Calculated properties

Ge$_5$C [P$\bar{6}$2m, no. 189], under biaxial strain of +2% in the (0001) plane
functional: PET-MAD-S 1.6 (machine-learned potential)
cell volume per atom: 19.3 A^3/atom

KYCu10 [P6/mmm]
functional: PET-OMAD-S (machine-learned potential)
lowest zone-center optical phonon frequency (negative if imaginary): 78.78 cm^-1

ZnSiN2 [R3m]
functional: revTPSS
hole effective mass (harmonic mean over directions): 0.576 m0

CdCo2O3 [I-4m2]
functional: PET-OMat-S (machine-learned potential)
remark: not the ground state; without LO-TO splitting
maximum zone-center phonon frequency (no LO-TO splitting): 480 cm^-1

rutile-type ZrO$_2$ [P4$_2$/mnm, no. 136]
functional: rigid-ion Morse (force field)
lowest zone-center optical phonon frequency (negative if imaginary): 145.8 cm^-1

Pt3Sb [I4/mmm]
functional: DFT (PBE)
cell volume per atom: 17.2 A^3/atom

BaZn$_2$B$_2$ [I4/mmm, no. 139]
functional: PET-OMat-S (machine-learned potential)
remark: without LO-TO splitting
maximum zone-center phonon frequency (no LO-TO splitting): 422 cm^-1

ZrMoN$_2$ [P$\bar{3}$m1, no. 164], +3% biaxial strain parallel to (11$\bar{2}$0), zero out-of-plane strain
functional: optB86b-vdW
remark: doubtful
mean magnitude of the group velocity on the Fermi surface: 3.194 10⁵ m/s

In$_2$O$_2$Te [I4/mmm, no. 139], at the lattice parameters of Bi$_2$O$_2$Te
functional: DFT (PBEsol)
density of states within about 0.2 eV of the Fermi energy: 0.457 states/eV per atom

VMoTe$_2$ [P$\bar{3}$m1, no. 164]
functional: MACE-MPA-0 (machine-learned potential)
Hill shear modulus: 35.73 GPa
Hill Young's modulus E$_H$: 93.34 GPa
elastic constant C$_{11}$: 113.0 GPa
elastic constant C$_{12}$: 68.08 GPa
elastic constant C$_{13}$: 61.22 GPa
elastic constant C$_{33}$: 115.0 GPa

Li$_2$AuP [P6$_3$/mmc, no. 194], +2.4% biaxial strain parallel to (0001), zero out-of-plane strain
functional: MACE-MPA-0 (machine-learned potential)
lowest zone-center optical phonon frequency (negative if imaginary): 17.57 cm^-1

B$_4$PSb$_3$ [Amm2, no. 38]
functional: PBEsol+D3
hole effective mass (harmonic mean over directions): 0.223 m0

wurtzite BN, under biaxial strain of +1.6% in the (10$\bar{1}$0) plane
functional: PET-OMat-S (machine-learned potential)
cell volume per atom: 6.1 A^3/atom
experimental value: unstrained BN (F-43m): volume = 5.91 Å³/atom (diffraction)

LiRh$_2$As [Fm$\bar{3}$m, no. 225], under 6 GPa pressure
functional: PET-OMat-S (machine-learned potential)
lowest zone-center optical phonon frequency (negative if imaginary): 186.5 cm^-1

Co$_7$Cu [C2/m, no. 12], -1% axial strain in the [001] direction
functional: DFT (PBEsol)
density of states within about 0.2 eV of the Fermi energy: 1.089 states/eV per atom
degree of spin polarisation around E$_F$: -71.85 %
max. atomic spin moment m$_s$: 1.666 Bohr magnetons
E(ε) − E(0): 0.679 meV per atom
uniaxial stress σ (positive in tension): -1.688 GPa

Sb$_2$S$_3$, sheet, biaxial strain ε$_∥$ = +0.5%
functional: SCAN
conduction band minimum below the vacuum level: 5.19 eV

ZrTaGe2 [Pmm2], at 2.5 GPa
functional: DFT-LDA
density of states within about 0.2 eV of the Fermi energy: 0.484 states/eV per atom

ordered MoS₀.₂₅Se₀.₂₅Te₁.₅ [Pm], +1% uniaxial strain along [010], other dimensions held
functional: GLLB-SC
theoretical lowest direct bandgap: 0.758 eV

CoPt$_2$Ni$_3$ [Cm, no. 8]
functional: EAM (force field)
lowest zone-center optical phonon frequency (negative if imaginary): 78.50 cm^-1

NaAgO [F$\bar{4}$3m, no. 216], under biaxial strain of -2% in the (001) plane
functional: PET-MAD-S 1.6 (machine-learned potential)
remark: without LO-TO splitting
maximum zone-center phonon frequency (no LO-TO splitting): 264 cm^-1

NbRh [Pmma, no. 51], applied [010]–[100] shear of +1.5%
functional: DFT (PBEsol)
density of states within about 0.2 eV of the Fermi energy: 1.022 states/eV per atom
mean magnitude of the group velocity on the Fermi surface: 4.011 10⁵ m/s
E(ε) − E(0): 0.689 meV per atom
shearing stress: 1.003 GPa

PbSnPF [Amm2, no. 38], under 4 GPa pressure
functional: PW91
density of states within about 0.2 eV of the Fermi energy: 0.253 states/eV per atom
mean magnitude of the group velocity on the Fermi surface: 5.788 10⁵ m/s

Ta5TiC6 [Cmmm]
functional: MACE-MPA-0 (machine-learned potential)
cell volume per atom: 11.0 A^3/atom

PbZn$_4$S$_4$Se [R3m, no. 160]
functional: DFT (PBEsol)
hole effective mass (harmonic mean over directions): 0.449 m0